Calculated properties

HSEsol predicts that a (100) thin film of O1 Zn1 (thickness ≈ 11 Å, Mg substituted for the outermost Zn) has a calculated direct band gap of 2.970 eV.

MACE-MPA-0 (machine-learned potential) predicts that a neutral C vacancy in Al1 C1 O1 Sc1 in P6<sub>3</sub>mc (32 atoms per supercell, pure elements as reference) has a formation energy E<sub>f</sub> of 2.2 eV.

r2SCAN gives Nb1 O8 V1 W2 in Pmmm (remark: doubtful) a ΔE<sub>f</sub> of -2.3 eV/atom.

LDA gives the Cd2 S1 Se1(100) surface in Pmn2<sub>1</sub> (thickness t = 6.2 Å) an electron affinity χ of 4.3 eV.

PET-OMat-S+D3(BJ) (machine-learned potential) predicts that the Al2 As2 Ga1 Sb1(11-20) surface in P3m1 (thickness t = 4.1 Å) has a surface energy γ of 0.7 J m-2.

PBEsol predicts that the C1 Ge1 Si4(11-20) surface in P3m1 (thickness t = 3.6 Å) has a calculated direct band gap of 0.776 eV.

LDA gives NaLiNb2O6 in R3 (remark: doubtful: it includes the strain energy of another functional's geometry) a mixing enthalpy with respect to R-3 NaNbO<sub>3</sub> and R-3 LiNbO<sub>3</sub> of 8.024 meV per atom.

r2SCAN gives a nanosheet of Al1 In5 Te6 an a of 4.291 Å, a unit-cell parameter b of 11.36 Å, an average nearest-neighbor distance of 2.766 Å, a z<sub>max</sub> − z<sub>min</sub> of the atomic positions of 5.619 Å and a mean interatomic distance between aluminum and its 4 nearest neighbouring atoms of 2.686 Å.

Experiment gives bulk Si (Fd-3m) a smallest direct gap of 3.5 eV (approximate value). HSE06 gives the Si(001) surface (H-terminated 9.5 Å slab) a calculated direct band gap of 1.983 eV.

PBE predicts that the (001) surface of NaHg in Cmcm (10.7 Å film) has a density of states within about 0.2 eV of the Fermi energy of 0.385 states/eV per atom.

PET-MAD-S 1.6 (machine-learned potential) predicts that C5 Hf6 in C2/m has a lowest zone-centre optic mode frequency (negative when imaginary) of 123.7 1/cm.

r2SCAN predicts that Mo at the Hf position (6-fold site) in Ge2 Hf3 in P4/mbm (1 out of 18) has a density of states within about 0.4 eV of the Fermi energy of 0.531 states/eV per atom.

r2SCAN predicts that the Pb3 S1 Te2(100) surface in I4/mmm (thickness t = 4.5 Å) has an ionization potential of 4.9 eV.

Measurements on CsMnI3 (P63/mmc) find an ordered moment of 3.7 μB (powder, for Mn, neutron diffraction). r2SCAN gives CsMnI3 in P63/mmc a highest spin magnetic moment among all atomic sites of 4.454 Bohr magnetons.

PBE gives As7 Fe3 Ni1 Sb1 in Pm a net magnetization of 0.1 μB/atom.

PBEsol predicts that the Rh1 Sn1(001) surface in P2<sub>1</sub>3 (thickness t = 7.7 Å) has a surface energy γ of 1.2 J m-2.

r2SCAN predicts that a neutral O vacancy (site 4 of 4) in Hf3 O8 Zr1 in P2/m (24 atoms per supercell, pure elements as reference) (remark: doubtful: it includes the strain energy of another functional's geometry) has a formation energy E<sub>f</sub> of 7.5 eV.

PBE predicts that the Cu1 S2 Sc1(11-20) surface in P3m1 (thickness t = 5.6 Å) has an ionization potential of 5.0 eV.

HSE06 gives a nanosheet of 3R-MoSSe (3-layer-thick film) (remark: doubtful) an ionization potential of 4.2 eV.

Measurements on CdTe (zincblende, F-43m) find a formation enthalpy of -100 kJ/mol. PBEsol gives wurtzite CdTe in P6<sub>3</sub>mc a ΔE<sub>f</sub> of -0.4 eV/atom.

vdW-DF predicts that As at the Ge position (next to 2 Ni, 3 Pd and 1 Pt) in Ge4 Ni1 Pd2 Pt1 in Pm (6.25% As-doped) has a density of states within about 0.4 eV of the Fermi energy of 0.342 states/eV per atom.

r2SCAN gives the Mg1 S2 Se2 Zn3(11-20) surface in P3m1 (thickness t = 8.0 Å) an electron affinity χ of 3.4 eV.

PBEsol predicts that the (010) surface of Ga2Al3 in C2/m (10.3 Å film) (remark: doubtful) has a density of states within about 0.2 eV of the Fermi energy of 0.488 states/eV per atom.

PBE gives Ga substituting for Mg in BaMgMnO3 in C2 (1 in 6) a substitution energy of 3.5 eV.